ZrTiS4 (P-3m1); r2SCAN; calculated band gap: 0.34 eV
thortveitite-type magnesium pyroarsenate (C2/m), -1% (001) biaxial strain; PBE0@PBE; calculated band gap: 5.73 eV
wurtzite-derived zinc silicon nitride, +1% (001) biaxial strain; PBE+D3(BJ)+U; calculated band gap: 3.93 eV
10H-zinc sulphide, uniaxial [11-20] strain of -1.5%; PBEsol+D3(BJ); calculated band gap: 1.98 eV; vs measured: unstrained ZnS (phase not stated): band gap 3.7 eV (bulk)
InAl2AsP2 (Cm); GW (G₀W₀@LDA); calculated band gap: 2.13 eV
LaSbAs2I2 (Pmm2), under 4 GPa pressure; r²SCAN+rVV10; calculated band gap: 0.00 eV
WSeS (tungsten sulfoselenide) (Cm), +2% biaxial (001) strain at constant perpendicular cell length; GFN1-xTB (tight binding); calculated band gap: 1.37 eV; vs measured: WSeS (P3m1): optical gap 1.9 eV (film, 1 layer, 0 K, photoluminescence)
HfScB2 (Pmc2_1), fixed HfTiB2 cell; PBE; calculated band gap: 0.00 eV